Simulation summary

When a neutral vacant Cl site (VCl) in Ba$_{3}$In$_{2}$O$_{5}$Cl$_{2}$ (I4/mmm) (24-site supercell) is calculated with PBEsol0, the calculated widest gap near the Fermi level is 1.493 eV and the calculated gap between filled and empty levels is 0.000 eV.

We ran hybrid DFT (HSE06) on an In dopant on a vanadium site (In$_\text{V}$) in BaVF$_{6}$ (R$\bar{3}$m) (12.5% In substitution) and found that its calculated widest gap near the Fermi level is 1.956 eV, its calculated gap between filled and empty levels is 1.489 eV, its net spin moment of the cell is 6 μB and its largest spin moment on one atom is 0.830 μB.

We ran HSE06+D3(BJ) on HfZrPtS6 (P3m1) and found that its calculated widest gap near the Fermi level is 1.254 eV and its calculated gap between filled and empty levels is 1.254 eV.

When YSc$_{4}$In$_{3}$N$_{8}$ (C2/m) is calculated with hybrid DFT (HSE06), the calculated widest gap near the Fermi level is 2.131 eV and the calculated gap between filled and empty levels is 2.131 eV.

When tetradymite-type Sb$_{2}$SeTe$_{2}$ is calculated with HSE06+D3 (remark: doubtful), the calculated widest gap near the Fermi level is 0.434 eV and the calculated gap between filled and empty levels is 0.434 eV. When Sb2SeTe2 (R-3m) is measured, the band gap is 0.34 eV (296 K, optical transmission).

We ran DFT-PBEsol on neutral N on the Al site (NAl) (site 2 of 3) in Al$_{6}$N$_{5}$P (P31m) (36-site supercell) (remark: doubtful) and found that its calculated widest gap near the Fermi level is 1.424 eV.

We ran hybrid DFT (HSE06) on vacancy-ordered double perovskite cesium hexaiodotellurate(IV) and found that its calculated widest gap near the Fermi level is 2.031 eV and its calculated gap between filled and empty levels is 2.031 eV. Measurements on it find a band gap of 1.5 eV (powder, 300 K, UV-vis absorption).

We ran DFT (r2SCAN) on Mg$_{7}$AuC$_{12}$ (P1) (intermediate pair configuration) and found that its calculated widest gap near the Fermi level is 0.509 eV and its calculated gap between filled and empty levels is 0.509 eV.